First-principles data

Task: estimate the DFT (PBE) result for the (001) surface of FeSiO3 in C2/c (5.0 Å film).
Answer: conduction band minimum below the vacuum level 4.7 eV

Task: estimate the SCAN result for a 2D slab of Al6SSe5.
Answer: conduction band minimum below the vacuum level 3.9 eV

Q: What does WC give for the (110) surface of zinc-blende GaN in F-43m (6.4 Å film)?
A: The conduction band minimum below the vacuum level is 4.3 eV.
As measured, GaN (wurtzite, P63mc) has an electron affinity of 4.1 eV (298 K).

Q: What does rSCAN give for a 2D slab of 3R-molybdenum ditelluride (2-layer-thick film) (remark: doubtful)?
A: The conduction band minimum below the vacuum level is 4.0 eV.
In experiments on MoTe2 (P63/mmc), the electron affinity is 4.14 eV (film, 5.6 nm, UPS valence edge combined with the Tauc gap).

Task: estimate the r2SCAN meta-GGA result for the (0 1 0) facet of As2GaIn3Sb2 in No. 8 (film 6.6 angstroms in thickness).
Answer: conduction band minimum below the vacuum level 4.4 eV

Task: estimate the DFT (PBEsol) result for the (0 1 0) facet of GeP2Si in No. 8 (film 3.5 angstroms in thickness).
Answer: conduction band minimum below the vacuum level 4.5 eV

Task: estimate the HSE03 result for a sheet of GeS.
Answer: conduction band minimum below the vacuum level 3.0 eV

Q: What does DFT (PBEsol) give for a (110) film of BP (about 10 Å thick, with N for the outermost P)?
A: The conduction band minimum below the vacuum level is 4.3 eV.

Q: What does DFT (PBE) give for the (1 0 0) facet of monoclinic gallium oxide (film 18.2 angstroms in thickness)?
A: The conduction band minimum below the vacuum level is 5.1 eV.
Experimentally, it has an electron affinity of 4 eV (single crystal, (100) face, photoemission spectroscopy).

Q: What does DFT (PBEsol) give for the (0 0 1) facet of Al2O5Si in No. 63 (film 4.5 angstroms in thickness)?
A: The conduction band minimum below the vacuum level is 2.5 eV.

Q: What does PBE+D3(BJ) give for the (11-20) facet of Al2NP in No. 160 (film 6.9 angstroms in thickness)?
A: The conduction band minimum below the vacuum level is 4.0 eV.

Q: What does r2SCAN meta-GGA give for the (11-20) surface of In2AsSb in P3m1 (9.0 Å film)?
A: The conduction band minimum below the vacuum level is 4.0 eV.

Q: What does HSE06@PBE give for the (0 1 0) facet of MgO2Zn in No. 26 (film 5.7 angstroms in thickness)?
A: The conduction band minimum below the vacuum level is 3.8 eV.

Task: estimate the RPBE result for a sheet of ScSbSeSTe (remark: doubtful).
Answer: conduction band minimum below the vacuum level 4.6 eV

Task: estimate the r²SCAN+D3(BJ) result for the (11-20) facet of AlAsGaN in No. 160 (film 7.1 angstroms in thickness).
Answer: conduction band minimum below the vacuum level 4.5 eV

Q: What does PBE+D3(BJ) give for a 2D slab of Hf4S5Se3 in No. 8 (1-layer)?
A: The conduction band minimum below the vacuum level is 5.2 eV.